First-principles data

Ca3NCl3 (Pm-3m), under 1 GPa by LDA (VWN) → computed E_gap 1.3 eV
CdZnS2 (P3m1), +4.5% biaxial strain in (11-20), no Poisson relaxation by HSE06@PBE → computed E_gap 2.0 eV
Sr2SeSO2 (Cc), +3% biaxial strain in (001), no Poisson relaxation by HSE06@PBE → computed E_gap 2.4 eV
ScGa2AlO6 (R3), +2.4% uniaxial strain along [0001] by GW (G₀W₀@PBEsol) → computed E_gap 6.0 eV
Ni2CoInSb (P3m1) by WC → computed E_gap 0.0 eV
PbSbAsO6 (P312), (0001) in-plane biaxial strain of +1% by DFT (LDA) → computed E_gap 1.7 eV
CsVMo2O8 (P-3m1), at 8 GPa by PW91 → computed E_gap 0.0 eV
GeSiO4 (P21), +3% uniaxial strain along [100], other dimensions held by HSE06@PBE → computed E_gap 5.9 eV
lithium niobate-type zinc metagermanate, (0001) in-plane biaxial strain of +2% by DFT-PBE → computed E_gap 1.5 eV
Au4InSb (F-43m), under 6 GPa by SCAN → computed E_gap 0.0 eV
AlGaN2 (P3m1) by DFT (LDA) → computed E_gap 3.0 eV
wurtzite GaP (P63mc), at 2 GPa by LAK → computed E_gap 2.1 eV; vs lab value: GaP (P63mc): band gap 2.19 eV (nanostructure, film, 10 K, photoluminescence excitation)
aluminium arsenide by GW (G₀W₀@LDA) → computed E_gap 2.0 eV; vs lab value: band gap 2.2 eV (zinc blende, 300 K)
aluminium antimonide, uniaxially strained by -1% along [111] by GW (G₀W₀@PBE) → computed E_gap 1.6 eV; vs lab value: unstrained AlSb (sphalerite, F-43m): band gap 1.6 eV (298 K)
GeAsSe, nanosheet by PBE+D3(BJ) → computed E_gap 1.9 eV
HgZnS2 (Cm), +3% uniaxial strain along [010], other dimensions held by HSE06@PBE → computed E_gap 1.4 eV
Fe3Ni3AlSb (Amm2), (001) in-plane biaxial strain of +1.5% by DFT-PBEsol → computed E_gap 0.0 eV
Ge4SSe3 (Pm), under 6 GPa by DFT (LDA) → computed E_gap 0.0 eV; vs lab value: GeS0.25Se0.75 (alloy, Pnma): band gap 1.27 eV (nanostructure, diffuse reflectance)
HfSSe (P3m1) by GW (G₀W₀@PBE) → computed E_gap 1.2 eV
tellurium (Pm-3m), (001) in-plane biaxial strain of -1% by WC → computed E_gap 0.0 eV; vs lab value: unstrained Te (hexagonal, P3121): band gap 0.34 eV
Ga3AsSb2 (P3m1) by WC → computed E_gap 0.0 eV
CdZn2O3 (I-4m2) by HSE06@PBE → computed E_gap 1.7 eV
TiW2NbS8 (P3m1), +1% biaxial strain in the (0001) plane by DFT-PBE → computed E_gap 0.0 eV
Zn3O2Se (Imm2), same cell size and shape as Zn3O2S by DFT-PBE → computed E_gap 0.0 eV
zirconium titanate (I-4m2), (001) in-plane biaxial strain of +4.5% by GW (G₀W₀@PBE) → computed E_gap 3.3 eV; vs lab value: unstrained ZrTiO4 (alloy, Pbcn): band gap 3.65 eV (diffuse reflectance at room temperature)
tin monocarbide (P63mc) by HSE06@PBE → computed E_gap 1.5 eV
SiGe (Pmma), uniaxially strained by -1.6% along [001] by GW (G₀W₀@PBE) → computed E_gap 0.8 eV; vs lab value: Si0.5Ge0.5 (alloy, amorphous): optical gap 1.43 eV (film, hydrogenated a-Si,Ge:H, about 50 at.% Ge, magnetron sputtered, Tauc plot)
Sr2HfZrO6 (Fm-3m) by HSE06@PBE → computed E_gap 5.4 eV
MgCdSSe (P3m1) by DFT-PBE → computed E_gap 1.8 eV
WMoSe2Te2 (Cm) by DFT (LDA) → computed E_gap 0.7 eV
β-trisilicon tetranitride, (0001) in-plane biaxial strain of +1% by HSE06@PBE → computed E_gap 5.9 eV; vs lab value: unstrained Si3N4 (amorphous): band gap 5.0 eV (stoichiometric)
SrHfMoO6 (F-43m) by PBE0@PBE → computed E_gap 3.8 eV